First-principles data

[DFT-PBE] orthorhombic NiPd3BaC (Pnma, orthorhombic): magnetization M = 0.0 μ_B/atom
[DFT (LDA)] trigonal ordered Mg0.25Zn0.75O (P3m1, trigonal), biaxially strained by +2.4% in the (0001) plane: calculated bandgap energy = 1.1 eV [lab value: Mg0.25Zn0.75O (alloy, P63mc): band gap 3.83 eV (film, optical absorption)]
[RPBE] hexagonal GaCr4SiC2 (P-6m2, hexagonal) (remark: doubtful: it includes the strain energy of another functional's geometry): ΔHf = -0.1 eV per atom
[DFT-r2SCAN] Ta2Br (C2/m): ΔHf = 0.1 eV per atom
[TPSS] trigonal PtRhP2F2 (P3m1, trigonal), 1.5 GPa: density of states N(E) averaged over approximately EF ± 0.2 eV = 0.382 states/eV per atom
[DFT (LDA)] cubic FeCo (Pm-3m, cubic), under uniaxial strain of +1% in the [111] direction: magnetization M = 2.1 μ_B/atom [lab value: unstrained FeCo (Pm-3m): saturation moment per atom 2.4 μB (nearly complete atomic order)]
[DFT-PBEsol] SnTa3Se8, nanosheet, with the lattice vectors of Ti3SnSe8: density of states N(E) averaged over approximately EF ± 0.2 eV = 0.492 states/eV per atom
[DFT-PBE] trigonal ordered VS0.5Se1.5 (P3m1, trigonal), +2% (0001) biaxial strain, out-of-plane dimension fixed: density of states N(E) averaged over approximately EF ± 0.2 eV = 0.377 states/eV per atom, spin polarization ratio near the Fermi energy = -41.75 %, maximum local spin moment = 0.839 μB
[DFT-PBEsol] tetragonal copper monosulfide (P42/mmc, tetragonal) (remark: without LO-TO splitting): ω_max(Γ) = 346 cm⁻¹ [lab value: CuS (hexagonal covellite, P63/mmc): highest zone-centre phonon 471 cm⁻¹ (film, Raman spectroscopy)]
[DFT-PBE] HfZrSiO6 (P3m1): average volume per atom = 10 Å3/atom
[HSE06@PBE] tetragonal ordered Ge2.5Si0.5N4 (I-4, tetragonal), +3% (001) biaxial strain, out-of-plane dimension fixed: calculated minimum direct band gap = 2.728 eV
[DFT-PBE] Ga2PBr (P-6m2) (remark: doubtful: it includes the strain energy of another functional's geometry): ΔHf = -0.3 eV per atom
[optB88-vdW] simple cubic tin: average volume per atom = 31 Å3/atom [lab value: Sn (I41/amd): volume 27.05 Å³/atom (diffraction)]
[DFT-PBEsol] hexagonal Ag3LaSi2 (P6/mmm, hexagonal), with the lattice vectors of LaRu3Si2 (remark: doubtful): density of states N(E) averaged over approximately EF ± 0.2 eV = 0.276 states/eV per atom
[PBE+U] cubic CrTlSiO4 (P213, cubic): ΔHf = -2.3 eV per atom
[DFT-PBE] boron antimonide, nanosheet, under an in-plane biaxial strain of +2%: strain energy = 17.54 meV atom⁻¹, mean in-plane stress (σxx + σyy)/2 (negative in compression) = 2.202 N/m
[DFT-PBEsol] YBi2O4Cl (P4/mmm): lowest zone-centre optic mode frequency (negative when imaginary) = 56.73 cm⁻¹, relative permittivity εr (electronic contribution, averaged over directions) = 5.758, n_avg (long-wavelength limit, mean over directions) = 2.400
[DFT-PBEsol] monoclinic NiCoRu2Si8 (Cm, monoclinic), +2% [010] uniaxial strain, lateral dimensions fixed: density of states N(E) averaged over approximately EF ± 0.4 eV = 0.322 states/eV per atom, strain energy = 4.256 meV atom⁻¹, tension-positive uniaxial stress = 4.989 GPa
[DFT-PBEsol] Ba2PbSnO6 (P4/mmm), +0.75% uniaxial strain along [100]: calculated bandgap energy = 0.0 eV
[DFT-PBE] orthorhombic TaWHf2O8 (Cmmm, orthorhombic), biaxially strained by -3% in the (001) plane: density of states N(E) averaged over approximately EF ± 0.4 eV = 0.529 states/eV per atom
[optB88-vdW] NiFe (P4mm), started as P4mm: magnetization M = 1.6 μ_B/atom [lab value: Fe0.5Ni0.5 (alloy, Fm-3m): saturation moment per atom 1.69 μB (experimental value quoted from Swartzendruber et al.)]
[DFT-PBEsol] monoclinic ordered MgS0.6Se0.4 (Cm, monoclinic): average volume per atom = 24 Å3/atom
[DFT-r2SCAN] cubic TiVSi (F-43m, cubic) (remark: doubtful): average volume per atom = 18 Å3/atom
[DFT-r2SCAN] monoclinic MoW2Si6 (C2/m, monoclinic): ΔHf = -0.4 eV per atom
[DFT-PBEsol] GeSSe, nanosheet, under an in-plane biaxial strain of +1.5%: average nearest-neighbour interatomic distance = 2.481 Å, thickness d from the bottommost to the topmost atom = 2.867 Å, min. S–1NN distance = 2.454 Å, longest S–neighbour distance in the first coordination sphere = 2.454 Å
[PW91] CoAs (Pnma), +3% biaxial strain in the (001) plane, other dimensions held: density of states N(E) averaged over approximately EF ± 0.2 eV = 0.606 states/eV per atom, spin polarization ratio near the Fermi energy = 16.33 %, maximum local spin moment = 0.279 μB
[revPBE+D3(BJ)] monoclinic aluminium chloride (C2/m, monoclinic), biaxially strained by -1% in the (001) plane: average volume per atom = 21 Å3/atom [lab value: unstrained AlCl3 (C2/m): volume 22.09 Å³/atom (diffraction)]
[PBE+SOC] MoO3, sheet, +1.5% biaxial strain in its plane: conduction band minimum below the vacuum level = 6.4 eV
[DFT (LDA)] orthorhombic metatelluric acid (P212121, orthorhombic): calculated minimum direct band gap = 1.753 eV
[SevenNet-l3i5+D3(BJ) (machine-learned potential)] orthorhombic HfNa3F8 (Cmcm, orthorhombic) (remark: without LO-TO splitting): ω_max(Γ) = 597 cm⁻¹
[DFT-PBE] tetragonal ordered W0.5Mo0.5O3 (P4/n, tetragonal), under uniaxial strain of -0.75% in the [100] direction: strain energy = 0.431 meV atom⁻¹, tension-positive uniaxial stress = -0.951 GPa
[DFT (LDA)] orthorhombic potassium thioantimonate, biaxially strained by +2% in the (001) plane: CBM effective mass = 0.46 m_e